Calculated properties

HSE06 hybrid DFT predicts that Sr2AgAuO4 (space group C2/m) (+1% biaxial strain in the (100) plane, other dimensions held) has a calculated direct band gap of 1.951 eV, an elastic strain energy of 1.807 meV per atom and a ⟨σ∥⟩ (tension positive) of 1.820 GPa.
HSE06 hybrid DFT predicts that Ba2AgAuO4 (space group C2/m, monoclinic) has a mean atomic volume of 18 Å3/atom.
r2SCAN meta-GGA predicts that fergusonite lanthanum orthoniobate ((010) biaxial strain, ε = +2%) has an ε(0) of 22. Experiment gives unstrained LaNbO4 (C2/c) a static permittivity of 20 (ceramic, at microwave frequency).
HSE06 hybrid DFT gives Ag4S3O3 (space group P1, triclinic) (+2% biaxial (100) strain at constant perpendicular cell length) a calculated direct band gap of 0.900 eV.
HSE06 hybrid DFT gives SnTiS2Se2 (space group C2, monoclinic) a calculated electronic band gap of 2.2 eV.
AM05 gives HfZr3C (space group Pm-3m, cubic) (lattice fixed to that of HfZr3O) a density of electronic states g(E) within roughly 0.2 eV on either side of the Fermi level of 1.086 states/eV per atom.
r2SCAN meta-GGA gives 10H-carborundum (space group P3m1, trigonal) (uniaxially strained by +0.5% along [0001]) an elastic strain energy of 0.455 meV per atom and a tension-positive uniaxial stress of 2.810 GPa.
r2SCAN meta-GGA gives Sc2GaN3 (space group I4/mmm, tetragonal) ((001) biaxial strain, ε = -1%) an elastic strain energy of 2.659 meV per atom and a ⟨σ∥⟩ (tension positive) of -4.044 GPa.
r2SCAN meta-GGA gives YCu2Al3 (space group P6/mmm, hexagonal) a density of electronic states g(E) within roughly 0.2 eV on either side of the Fermi level of 0.234 states/eV per atom.
r2SCAN meta-GGA predicts that Al2S2Se (space group I41md) (on the lattice of Ga2S2Se) has a mean nearest-neighbour distance of 2.292 Å and an average distance from the Al site to its 4 nearest neighbors of 2.312 Å.
r2SCAN meta-GGA gives Cs4H4TeS3 (space group Cm, monoclinic) (lattice fixed to that of Rb4H4TeS3) a calculated electronic band gap of 1.5 eV.
rigid-ion Morse (force field) gives α-PbO2-type germanium(IV) oxide ([001], [010] shear strain component = +3.6%) an elastic strain energy of 4.655 meV per atom and a shear stress component of 4.388 GPa.
TM predicts that Ga5Al3As8 (space group Amm2, orthorhombic) (remark: doubtful: it includes the strain energy of another functional's geometry) has a formation energy from the elements of -0.3 eV per atom.
rev-vdW-DF2 predicts that 3R-tantalum disulphide (space group R3m, rhombohedral) ((0001) biaxial strain, ε = -1%) (remark: without LO-TO splitting) has a highest-frequency Γ mode without LO–TO splitting of 403 cm⁻¹. Experiment gives unstrained TaS2 (2H, P63/mmc) a highest zone-centre phonon of 400 cm⁻¹ (Raman spectroscopy).
DFT (PBEsol) gives ScTiNO2 (space group I212121) a lowest q = 0 optical phonon frequency ν_opt (minus sign if imaginary) of -65.20 cm⁻¹, an average electronic part of the relative permittivity of 8.377 and a directionally averaged long-wavelength refractive index of 2.894.
HSE06 hybrid DFT gives VAu5 (space group P2/m, monoclinic) a density of electronic states g(E) within roughly 0.4 eV on either side of the Fermi level of 0.280 states/eV per atom and a largest local magnetic moment (spin contribution) of 2.675 μB.
DFT-LDA gives Hf2PdN (space group R3m, rhombohedral) a density of electronic states g(E) within roughly 0.2 eV on either side of the Fermi level of 0.615 states/eV per atom and an avg. Fermi velocity vF of 3.013 10⁵ m/s.
N12 gives rhombohedral nickel subselenide a density of electronic states g(E) within roughly 0.2 eV on either side of the Fermi level of 0.420 states/eV per atom.
DFT (PBEsol) predicts that Zn2Ag2Al (space group I4/mmm, tetragonal) (remark: without LO-TO splitting) has a highest-frequency Γ mode without LO–TO splitting of 235 cm⁻¹.
HSE06 hybrid DFT gives BaMgAg2Al (space group I-4m2, tetragonal) a bulk modulus of 41 GPa.
DFT (PBEsol) predicts that Ti6IrPd (space group I4/mmm, tetragonal) has a mean atomic volume of 16 Å3/atom.
PET-OMat-S (machine-learned potential) gives Y2PtAg (space group Amm2, orthorhombic) a formation energy from the elements of -0.8 eV per atom.
r2SCAN meta-GGA gives half-Heusler lanthanum platinum bismuthide a unit-cell edge length a of 6.939 Å, a density of 10.80 g/cm3, a mean nearest-neighbour distance of 3.005 Å and an average distance between Pt and its 8 nearest neighbours of 3.005 Å. As measured, it has a = 6.83 Å.
HSE06 hybrid DFT gives NiIr7 (space group Fm-3m, cubic) a density of electronic states g(E) within roughly 0.2 eV on either side of the Fermi level of 0.646 states/eV per atom, a spin polarization P close to the Fermi level of -4.98 % and a largest local magnetic moment (spin contribution) of 1.310 μB.
DFT (PBEsol) gives Ni5Al (space group Cmmm) (-4.5% uniaxial strain along [001]) a mean atomic volume of 11 Å3/atom.
DFT (PBEsol) gives V3Mo2 (space group R-3m) a lowest q = 0 optical phonon frequency ν_opt (minus sign if imaginary) of 207.7 cm⁻¹, a ρph(300 K) in the ab plane of 11.67 μΩ·cm, an e-ph resistivity at room temperature (I ∥ c) of 11.46 μΩ·cm, a λ of 0.370 and an electronic MFP λe (T = 300 K) of 7.275 nm.
r2SCAN meta-GGA predicts that Ca4Cu4SbAs3 (space group I4mm, tetragonal) (pressurized to 10 GPa) has a calculated electronic band gap of 0.0 eV.
PET-OMat-S (machine-learned potential) gives Ba3In2As3P (space group C2, monoclinic) (pressurized to 3 GPa) a mean atomic volume of 31 Å3/atom.
r2SCAN meta-GGA gives tantalum(II) oxide (space group R-3m, rhombohedral) a unit-cell edge length a of 2.803 Å, a length of lattice vector c of 9.688 Å, a density of 14.88 g/cm3, a mean nearest-neighbour distance of 2.286 Å, a shortest Ta–X distance (X in the first shell) of 2.286 Å and a longest Ta bond length in the first coordination shell of 2.286 Å.
MACE-MPA-0 (machine-learned potential) predicts that CuBi3O6 (space group P2/m) has a formation energy from the elements of -1.2 eV per atom.
DFT (PBEsol) gives NbCoMo4 (space group Cmmm) a lowest q = 0 optical phonon frequency ν_opt (minus sign if imaginary) of 146.4 cm⁻¹.
DFT-LDA gives B3 aluminium arsenide a calculated direct band gap of 1.973 eV. In the lab, AlAs (F-43m) shows a smallest direct gap of 3.02 eV.